Simulation summary

compound, space group, case, experiment, method, result
ZrNbMoN3, P21/m, -, -, GGA-PBEsol, unit cell dimension a 5.133 angstrom; b-axis length 5.523 angstrom; c-axis lattice parameter 5.156 angstrom; calculated density 8.429 g/cm^3; average nearest-neighbor distance 2.174 angstrom; β angle of the conventional unit cell 119.7 deg
Ba2PbGeF12, #12, -, -, GGA-PBEsol, unit cell dimension a 6.522 angstrom; b-axis length 7.461 angstrom; c-axis lattice parameter 9.969 angstrom; calculated density 5.477 g/cm^3; average nearest-neighbor distance 2.050 angstrom; β angle of the conventional unit cell 102.0 deg
Nb2WMoSe8, #44, (010) plane strained biaxially by -4.5%, -, PBE+D3(BJ), unit cell dimension a 3.199 angstrom; b-axis length 25.74 angstrom; c-axis lattice parameter 5.540 angstrom; calculated density 7.991 g/cm^3; average nearest-neighbor distance 2.537 angstrom; shortest Nb nearest-neighbour distance 2.558 angstrom
AgTe2Se, #139, uniaxial strain ε = -4.5% along [001], -, r²SCAN, unit cell dimension a 5.899 angstrom; c-axis lattice parameter 5.861 angstrom; calculated density 7.198 g/cm^3; average nearest-neighbor distance 2.931 angstrom; shortest Te nearest-neighbour distance 2.931 angstrom; longest Te–X distance (X = first-shell neighbor) 2.950 angstrom
Gd2SeP, #166, -, -, GGA-PBEsol, unit cell dimension a 4.018 angstrom; c-axis lattice parameter 19.96 angstrom; calculated density 7.577 g/cm^3; average nearest-neighbor distance 2.824 angstrom; shortest Se nearest-neighbour distance 2.920 angstrom; longest Se–X distance (X = first-shell neighbor) 2.920 angstrom
CuPt2FeO4, #12, -, -, GGA-PBE, unit cell dimension a 12.28 angstrom; b-axis length 2.815 angstrom; c-axis lattice parameter 5.241 angstrom; calculated density 10.66 g/cm^3; average nearest-neighbor distance 1.946 angstrom; β angle of the conventional unit cell 99.48 deg
Y2GeMoS8, #119, -, -, GGA-PBEsol, unit cell dimension a 8.903 angstrom; c-axis lattice parameter 7.337 angstrom; calculated density 3.443 g/cm^3; average nearest-neighbor distance 2.295 angstrom; shortest Mo nearest-neighbour distance 2.172 angstrom; longest Mo–X distance (X = first-shell neighbor) 2.172 angstrom
rock-salt NaCl, Fm-3m, -, "a = 5.64 Å (298 K), density 2.15 g/cm³ (halite)", GGA-PBE, unit cell dimension a 5.696 angstrom; calculated density 2.101 g/cm^3; average nearest-neighbor distance 2.848 angstrom
Sc6InN7, R-3m, -1% biaxial strain in the (0001) plane, -, GGA-PBEsol, unit cell dimension a 3.156 angstrom; c-axis lattice parameter 54.61 angstrom; calculated density 5.103 g/cm^3; average nearest-neighbor distance 2.231 angstrom; shortest In nearest-neighbour distance 2.288 angstrom; longest In–X distance (X = first-shell neighbor) 2.288 angstrom
Sr3Nb2S7, #12, under 0.5 GPa pressure, -, GGA-PBEsol, unit cell dimension a 6.726 angstrom; b-axis length 6.723 angstrom; c-axis lattice parameter 12.57 angstrom; calculated density 4.083 g/cm^3; average nearest-neighbor distance 2.555 angstrom; shortest S nearest-neighbour distance 2.376 angstrom
AgTl4, Im-3m, at 2 GPa, -, GGA-PBEsol, unit cell dimension a 6.560 angstrom; calculated density 10.89 g/cm^3; average nearest-neighbor distance 2.840 angstrom; average of the 8 shortest interatomic distances from the Ag site 2.840 angstrom
La2TiScO6, P4/mmm, -, -, DFT-LDA, unit cell dimension a 3.938 angstrom; c-axis lattice parameter 7.867 angstrom; calculated density 6.350 g/cm^3; average nearest-neighbor distance 2.114 angstrom